DFT results

When ordered GeS0.2Se0.4Te0.4 (R3m) is calculated with PET-OMat-S (machine-learned potential) (remark: without LO-TO splitting), the top optical phonon is 237 cm⁻¹. When InNZr3 (Pm-3m) is calculated with rVV10, the lowest optical phonon at the zone centre (negative if imaginary) is 133.3 cm⁻¹. When monoclinic NiTi (uniaxially strained by +1% along [100]) is calculated with PBEsol, the lattice constant a is 2.911 Å, the lattice constant b is 3.950 Å, the lattice constant c is 4.843 Å, the density is 6.636 g/cm³, the mean distance to the nearest neighbour is 2.508 Å and the shortest distance from Ni to its first shell of neighbours is 2.508 Å. As measured, NiTi (P21/m) has a = 2.904, b = 4.121, c = 4.649 Å (powder, X-ray diffraction, on the paper's own axes). As measured, unstrained NiTi (low-temperature monoclinic, P21/m) has a density of 6.48 g/cm³ (X-ray density, X-ray powder diffraction). We ran PBEsol on Na3AgO2 (Ibam) and found that its energy of formation is -1.04 eV per atom. We ran PET-OMat-S (machine-learned potential) on TiZr5N6 (P4/mmm) and found that its energy of formation is -1.78 eV per atom. When BN3Sn4 (Pm-3m) is calculated with HSE06, the energy of formation is 0.70 eV per atom. When N2Nb2OS (P-1) is calculated with r2SCAN, the volume is 12.3 Å³ per atom. When AlAs2Ga2P (P3m1) is calculated with GFN1-xTB (tight binding), the lowest optical phonon at the zone centre (negative if imaginary) is 45.68 cm⁻¹. When CuO (P42/mmc) is calculated with PBEsol, the elastic constant C13 is 148.9 GPa, the elastic constant C33 is 377.7 GPa, the elastic constant C44 is 8.42 GPa and the Poisson's ratio (Hill average) is 0.436. Measurements on CuO (C2/c) find a Poisson's ratio of 0.31 (polycrystal, measured elastic data extrapolated to full density). When CdZn4S2Te3 (Cm) is calculated with SOGGA, the calculated band gap is 0.95 eV. When spinel Ga2O4Zn is calculated with r2SCAN+D4, the mean electronic relative permittivity is 3.829, the long-wavelength refractive index (mean over directions) is 1.957 and the birefringence (extraordinary less ordinary index) is 0.000. Measurements on Ga2O4Zn (Fd-3m) find an electronic permittivity of 3.78 (single crystal, infrared ellipsometry) and a refractive index of 2.074 (spinel, single crystal, at 300 nm, ellipsometry). We ran r2SCAN+D3(BJ) on Al3GaP2As2 (Amm2) and found that its lowest optical phonon at the zone centre (negative if imaginary) is 80.18 cm⁻¹, its mean electronic relative permittivity is 8.320 and its long-wavelength refractive index (mean over directions) is 2.885. When TiRu3 (P63/mmc) is calculated with AM05, the density of states within about 0.2 eV of the Fermi level is 1.141 states/eV per atom. When Ag3AuS2 (R32) is calculated with vdW-DF3-opt2, the mean electron mass is 0.45 electron masses. When CoS (P4/nmm) is calculated with PBEsol+SOC, the net moment is 0.22 μB per atom. We ran PET-OMat-S (machine-learned potential) on Ca2Zn2S3Se (Pm) and found that its volume is 25.1 Å³ per atom. When ordered In1.5Al0.5S3 (Cm) is calculated with DD-RSH-CAM, the calculated band gap is 2.18 eV. We ran HSE06 on BrF2K (P63/mmc) and found that its calculated band gap is 4.35 eV. When Mo2N (Pmmn) is calculated with PBEsol, the density of states within about 0.4 eV of the Fermi level is 0.415 states/eV per atom. We ran LDA on Zn3Al (Pm-3m) and found that its volume is 14.2 Å³ per atom. When CLaMo2Sn2 (P4/mmm) is calculated with HSE12s, the elastic constant C33 is 226.7 GPa, the elastic constant C44 is 79.98 GPa, the Poisson's ratio (Hill average) is 0.247, the longitudinal speed of sound in a polycrystal is 5.701 km/s, the transverse speed of sound in a polycrystal is 3.306 km/s and the elastic Debye temperature is 408.7 K. When ordered In0.8Al0.2P0.2As0.8 (R3m) (uniaxially strained by -2% along [11-20]) is calculated with r2SCAN (remark: without LO-TO splitting), the top optical phonon is 364 cm⁻¹. When VP2 (C2/m) is calculated with HSE06, the volume is 13.2 Å³ per atom. When Nb5Mo3 (Cmmm) (on the lattice of V5Mo3) is calculated with r2SCAN, the density of states within about 0.2 eV of the Fermi level is 0.578 states/eV per atom.